Simulation summary

PET-MAD-S 1.6 (machine-learned potential) run on Y2ScIn2 (P4/mbm), (100) surface, 7.8 Å film finished: surface energy = 1.4 J m⁻²
DFT-PBEsol run on (100) HfTi2Ga2 surface (P4/mbm, tetragonal), 7.2-Å-thick slab finished: surface energy = 2.2 J m⁻²
hybrid DFT (HSE06) run on ordered Sc0.5Ga0.125Al0.375N (Cm, monoclinic), Sc-site Y (Y_Sc) (site 4 of 4), 1/8 substitution finished: computed maximum bandgap in the neighbourhood of the Fermi energy = 3.832 eV, computed HOMO-LUMO gap = 3.832 eV
hybrid DFT (HSE06) run on low-temperature monoclinic bismuth orthophosphate, P-site Ge (Ge_P), 1/4 substitution finished: computed maximum bandgap in the neighbourhood of the Fermi energy = 4.376 eV, computed HOMO-LUMO gap = 0.253 eV, total spin moment per cell = 1 μ_B, maximum site-projected spin moment = 0.277 μ_B; vs expt.: undoped BiPO4 (P21/c): band gap 4.49 eV (powder, diffuse reflectance)
r²SCAN+D3(BJ) run on HfPt2S3Se3 (P3m1, trigonal), neutral Se vacancy (V_Se) (site 1 of 3), 36-atom cell, μi = μi(pure element) finished: formation enthalpy = 2.3 eV
hybrid DFT (HSE06) run on Ti6GaN, thin (11-20)-oriented layer, ~12 Å thick, indexed on the ordered crystal's axes finished: E_vac − EF = 3.7 eV
mBEEF run on ordered Sc2P0.5As0.5Bi (P2/m, monoclinic), neutral Sc vacancy (V_Sc) (next to 2 As, 3 Bi and 1 P), 32-site supercell finished: electronic density of states near the Fermi level (within about 0.4 eV) = 0.317 states/eV per atom
r²SCAN+rVV10 run on stannite Cu2HgGeS4 (I-42m, tetragonal), Hg-site Co (Co_Hg), 1/4 substitution finished: total spin moment per cell = 3 μ_B, maximum site-projected spin moment = 2.351 μ_B
r²SCAN+D3(BJ) run on GeC (germanium carbide) (P-6m2, hexagonal) finished: atomic volume = 12 Å3/atom
DFT (r2SCAN) run on ordered Zn0.125Cd0.875Se0.125Te0.875 (Pmm2, orthorhombic) finished: direction-averaged hole mass mh (harmonic mean) = 0.215 m_0, 50th-percentile optical transition energy = 4.672 eV, mixing enthalpy with respect to Pmm2 Zn8SeTe7 and Pmm2 Cd8SeTe7 = 12.38 meV atom⁻¹
HSE06+D3(BJ) run on WMoSSe3 (P2/m), As substituting for Se (site 3 of 3), 1 in 12 finished: computed maximum bandgap in the neighbourhood of the Fermi energy = 0.774 eV, computed HOMO-LUMO gap = 0.000 eV
DFT (r2SCAN) run on Ba5Bi2O2 (C2/m, monoclinic) finished: heat of formation = -1.9 eV per atom